DFT results

formula & symmetry & system & theory & remark & result & expt. \\
\hline
Mn2PtNi9 intermetallic & Cmmm, #65 & - & SevenNet-0 (machine-learned potential) & - & Hill shear modulus 59.97 GPa; VRH-averaged elastic modulus E 162.9 GPa; Poisson's ratio (Voigt–Reuss–Hill average) 0.358; longitudinal wave velocity of the polycrystalline aggregate 5.207 km/s; transverse elastic wave velocity in the polycrystal 2.445 km/s; Debye temperature ΘD from the average sound velocity 363.1 K & - \\
PdPtGeSi (100) surface & Pmn21, #31 & 7.1 Å slab & PBEsol & - & work function 4.77 eV & - \\
thallium vanadium oxide TlVO3 & Pbcm, #57 & (010) surface plane, 16.4 Å slab & r²SCANh & - & calculated direct band gap 3.690 eV & - \\
1T-HfSe2 & P-3m1 & sheet, 2 layers & r²SCAN+rVV10 & - & valence band maximum below the vacuum level 5.89 eV & - \\
magnesium tin oxide MgSn3O4 & I4mm, #107 & - & vdW-DF-C09 & - & atomic volume 17.3 Å³/atom & - \\
platinum palladium bismuth antimonide Pt3PdBi7Sb & R3, #146 & - & PBE & - & crystal density 12.04 g/cm3; ⟨dNN⟩ 2.782 Å; cell parameter a 9.548 Å; lattice parameter c 11.93 Å; mean Bi–neighbor distance (4 nearest neighbors) 2.882 Å; mean Sb–neighbor distance (4 nearest neighbors) 2.795 Å & - \\
rocksalt InN (001) surface & - & 7.0 Å slab & PW91 & doubtful: it includes the strain energy of another functional's geometry & E_surf 0.69 J m-2 & - \\
hafnium zirconium nitride HfZrN & Pmn21, #31 & (100) surface plane, 8.1 Å slab & PBE & - & work function 3.21 eV & - \\
Ti2Hf2N4Br3Cl & Pm, #6 & - & PBE+D3(BJ) & - & atomic volume 19.2 Å³/atom & - \\
niobium tungsten silicide NbWSi4 & C2/m, #12 & (100) surface plane, 12.1 Å slab & rSCAN & doubtful: it includes the strain energy of another functional's geometry & E_surf 2.11 J m-2 & - \\
MnCuCdAl & P4mm & (110) surface, 6.0 Å film & PBEsol & - & E_surf 1.48 J m-2 & - \\
tungsten molybdenum oxide WMoO6 & Pm, #6 & - & HSE06@PBE & - & calculated direct band gap 3.980 eV & - \\
monoclinic ZrO2 & P21/c, #14 & - & PBE & - & cell parameter a 5.192 Å; b-axis lattice constant 5.245 Å; lattice parameter c 5.380 Å & a = 5.147, b = 5.205, c = 5.319 Å (powder XRD, on the paper's own axes) \\
Sr2Pt2Cd intermetallic & Immm, #71 & (100) surface plane, 9.1 Å slab & PBEsol & - & calculated band gap Eg 0.00 eV & - \\
W2SiGe3 & Amm2, #38 & - & PET-MAD-S 1.6 (machine-learned potential) & - & B0 182 GPa & - \\
scheelite-type ReAgO4 (001) surface & - & 14.5 Å slab & PW91 & - & EA 4.97 eV & - \\
Al3InSb2Bi2 & Fmm2, #42 & - & PBE+D3(BJ) & - & calculated band gap Eg 0.00 eV & - \\
anatase TiO2 (110) surface & - & 4.0 Å slab & PBEsol & - & EA 4.18 eV & TiO2 (anatase, I41/amd): electron affinity = 4.1 eV (conduction band minimum relative to vacuum) \\
SnSiGe2 & R3m & neutral Ge-on-Si antisite (site 2 of 2), 32-atom cell & LAK & - & DOS within ~0.4 eV of EF 0.039 states/eV per atom & - \\
Bi2Te3-type In2Te3 & R-3m, #166 & - & PBE+D3(BJ) & - & cell parameter a 4.285 Å; lattice parameter c 28.27 Å; crystal density 6.784 g/cm3; ⟨dNN⟩ 2.951 Å; average interlayer spacing 9.425 Å & a = 4.27, c = 29.65 Å (tetradymite type, high-pressure phase); In2Te3 (F-43m): density = 5.798 g/cm³ (X-ray) \\
B1 RbCl (001) surface & - & 13.4 Å slab & MS2 & doubtful: it includes the strain energy of another functional's geometry & E_surf 0.12 J m-2 & - \\
cobalt nickel zirconium oxide CoNiZr2O6 & R3, #146 & - & rigid-ion Morse (force field) & - & atomic volume 11.9 Å³/atom & - \\
MgO & Fm-3m & - & PBE+D3(BJ) & - & Hill shear modulus 135.5 GPa; VRH-averaged elastic modulus E 314.9 GPa; C11 319.4 GPa; C12 73.22 GPa; C44 144.4 GPa; Poisson's ratio (Voigt–Reuss–Hill average) 0.162 & shear modulus = 130 GPa, Young's modulus = 310 GPa (ceramic, 298 K), C11 = 297.08 GPa (single crystal, 298 K), C12 = 95.6 GPa (periclase), C44 = 151.4 GPa (NaCl type, single crystal), Poisson's ratio = 0.175 (cubic, polycrystal, 293 K) \\
Co2PtPd intermetallic & Pmmm, #47 & - & EAM (force field) & without LO-TO splitting & highest-frequency Γ mode without LO–TO splitting 256 1/cm & - \\
cerium silicide CeSi & Pnma, #62 & (001) surface plane, 5.9 Å slab & PET-OMat-S (machine-learned potential) & - & E_surf 0.98 J m-2 & - \\
CuPt-ordered InGaAs2 & R3m & Sn substituting for As (next to 1 Ga and 3 In), 1 in 14 & PBEsol & - & calculated HOMO-LUMO gap 0.000 eV & - \\
SnSi4C5 & R3m, #160 & neutral C monovacancy (site 5 of 5), 30-site supercell, all Δμ = 0 relative to the elemental phases & PW91 & doubtful: it includes the strain energy of another functional's geometry & ΔEf 0.13 eV & - \\
calcium zinc fluoride CaZnF4 & C2/c, #15 & neutral Zn monovacancy, 24-atom simulation cell & PBEsol & - & total spin magnetic moment of the cell 2 μ_B; maximum local spin moment 0.184 μ_B & - \\
L12 Pd3Co & - & - & PET-OMat-S (machine-learned potential) & - & atomic volume 14.4 Å³/atom & - \\
yttrium oxide Y2O3 & R-3c, #167 & (0001) surface plane, 7.6 Å slab & optB86b-vdW & - & EA 1.83 eV & Y2O3 (Ia-3): electron affinity = 1.84 eV \\
Hf2Te3S3 & - & sheet, +1% in-plane biaxial strain & PBE & - & work function 4.83 eV & - \\
Ga5Sb2P2As & Pm, #6 & - & PBEsol & - & mean P–neighbor distance (4 nearest neighbors) 2.406 Å; mean Sb–neighbor distance (4 nearest neighbors) 2.589 Å & - \\